DFT results

At the HSE12s level, Cu4W3NbTi4 (space group P-1) (under 2.5 GPa) shows a volume of 14.7 Å³/atom. At the DFT-PBEsol level, NiCoIrV (space group Pmmm) shows a volume of 11.7 Å³/atom. Measurements on HfCo2Sn (Fm-3m) find a net moment of 0.502 μB/atom (or 2.15 when corrected for impurity phases, extrapolated to 0 K, by SQUID magnetometry, on an arc-melted, annealed sample). At the DFT-r2SCAN level, HfCo2Sn (space group P42/mmc) (remark: doubtful) shows a magnetic moment of 0.50 μB/atom. At the DFT-HSE06 level, SnNi6Sr2 (space group C2/m) (uniaxially strained by +1% along [100]) shows a volume of 16.8 Å³/atom. According to TM, Al3Au5 (space group Cmmm) has a density of states within about 0.2 eV of the Fermi level of 0.224 states/eV per atom. As measured, unstrained VO2 (monoclinic M1, P21/c) has a band gap of 0.6 eV. At the DFT-HSE06 level, paramontroseite vanadium dioxide (ε = +2% along [001], all other strain components zero) (remark: doubtful) shows a computed band gap of 0.86 eV. According to PET-OMat-S (machine-learned potential), Pb3STe2 (space group Immm) (-1.5% biaxial strain in the (010) plane) has a volume of 31.8 Å³/atom. At the MS0 level, NiFe3O6 (space group Cmmm) (-1.5% uniaxial strain along [001]) shows a magnetic moment of 0.53 μB/atom. At the DFT-PBEsol level, Ag3NiCo2 (space group P3m1) (remark: doubtful) shows a magnetocrystalline anisotropy (positive for an easy axis) of 0.072 meV/atom and a magnetocrystalline anisotropy per volume (positive for an easy axis) of 0.847 MJ/m³. According to AM05, Pt2Co3 (space group P-3m1) has a density of states within about 0.2 eV of the Fermi level of 0.988 states/eV per atom, a spin polarisation near the Fermi level of -38.54 % and a largest spin moment on one atom of 1.826 μB. At the PET-OMAD-S (machine-learned potential) level, ZrSc2Pt3In3 (space group Amm2) shows a shear modulus (Hill average) of 49.24 GPa, a Young's modulus (Hill average) of 130.7 GPa, a Poisson's ratio (Hill average) of 0.327, a longitudinal speed of sound in a polycrystal of 4.210 km/s, a transverse speed of sound in a polycrystal of 2.137 km/s and an elastic Debye temperature of 267.2 K. When C2H6Zn (P21/c) at ambient pressure is measured, the volume is 10.61 Å³/atom (150 K, diffraction). At the HSE06+D3 level, C2H6Zn (space group P21/c) (under 1 GPa) shows a volume of 9.0 Å³/atom. Measurements on SiS2 (Ibam) find a = 5.564 Å (structure determination, on the paper's own axes). Measurements on unstrained SiS2 (Ibam) find a density of 2020 kg/m³, or 2.02 g/cm³ (298 K). At the HSE06+D3 level, orthorhombic silicon disulfide (under biaxial strain of -4.5% in the (010) plane) shows a lattice constant a of 5.313 Å, a lattice constant b of 10.50 Å, a lattice constant c of 5.285 Å, a density of 2.076 g/cm³, a mean distance to the nearest neighbour of 2.110 Å and a shortest distance from Si to its first shell of neighbours of 2.110 Å. At the r²SCAN+D3(BJ) level, lutetium sulfide (Lu2S3) (space group R-3m) (under biaxial strain of -1% in the (0001) plane) shows a volume of 24.6 Å³/atom. According to MEAM (force field), FeMn (space group Cmmm) has a volume of 12.1 Å³/atom. At the PBEsol+DMFT level, Fe3Si2 (space group R-3m) (-2.25% biaxial strain in the (0001) plane, other dimensions held) shows a largest lasting moment of a d shell in the paramagnet of 0.818 μB, a largest instantaneous moment of a d shell of 1.849 μB and a mass enhancement of the quasiparticles of 2.128.